Simulation summary

Calculations on ScNi7 (P-6m2) with r2SCAN yield an interband ε_2 at 0.5 eV of 112, an interband ε_2 at 0.75 eV of 68, an interband ε_2 at 1 eV of 54, an interband ε_2 at 1.25 eV of 33, an interband ε_2 at 1.5 eV of 28 and an interband ε_2 at 2 eV of 17.
Calculations on Co2Mn3Cr(PO4)6 (P1) with r²SCAN+U yield a minimum P–O interatomic distance of 1.49 Å, a minimum Mn–O interatomic distance of 1.83 Å, a minimum Cr–O interatomic distance of 1.93 Å and a minimum Co–O interatomic distance of 2.05 Å.
Calculations on ZrNiZn2 (Cmcm) with r2SCAN yield a minimum Ni–Zn interatomic distance of 2.43 Å and a minimum Zr–Ni interatomic distance of 2.58 Å.
With r2SCAN, we obtain for MnCoRh6 (P4/mmm) a maximum spin moment within an atomic sphere of 3.70 μB.
With r²SCAN shifted to the HSE06 gap, we obtain for NaAlSiS4 (Cmcm) a refractive index at 589 nm for light polarized along a of 2.05, a n_b(589 nm) of 2.15 and a refractive index along the c axis at 589 nm of 2.15.
With r²SCAN+rVV10, we obtain for Na2SrAg2Sb2 (R-3m) a principal EFG component V_zz at the Na site of -0.23 ×10²¹ V/m², a η_Q(Na) of 0.00, a Na NQCC (absolute value) of 0.586 MHz, a max. NQR freq. (Na) of 0.293 MHz, a principal EFG component V_zz at the Sr site of 0.51 ×10²¹ V/m² and a η_Q(Sr) of 0.00.
Calculations on PbCd2Ni6Te3O18 (P63/m) with HSE06 yield a theoretical direct gap E_g^dir of 3.59 eV and a bandgap calculated with spin–orbit coupling (SOC) of 3.52 eV.
With r²SCAN+U+rVV10, we obtain for RbAgCuCl5 (C2/c) a minimum Cu–Cl interatomic distance of 2.22 Å, a minimum Ag–Cl interatomic distance of 2.44 Å and a minimum Rb–Cl interatomic distance of 3.24 Å.
Calculations on AuCdSb (F-43m) with r2SCAN yield an average volume per atom of 24.0 Å3/atom.
With r²SCAN+rVV10, we obtain for Cu(IO3)2 (P21/m) a Curie transition temperature of 12 K, a mean-field transition temperature T_MF of 45 K, a Curie-Weiss temperature θ_CW of 45 K and a magnon bandwidth of 46 meV. In experiments on Cu(IO3)2 (P21), the Curie-Weiss temperature is -2.5 K (fitted from 8 to 300 K, by magnetic susceptibility, on a powder).
With r2SCAN, we obtain for NiCu9Au2 (P-1) an average net Bader charge per Ni atom of 0.02 e, an average net Bader charge per Cu atom of 0.11 e and an average net Bader charge per Au atom of -0.52 e.
Calculations on Cs3Ag(PO4)2 (C2/m) with HSE06 yield a theoretical band gap of 1.89 eV.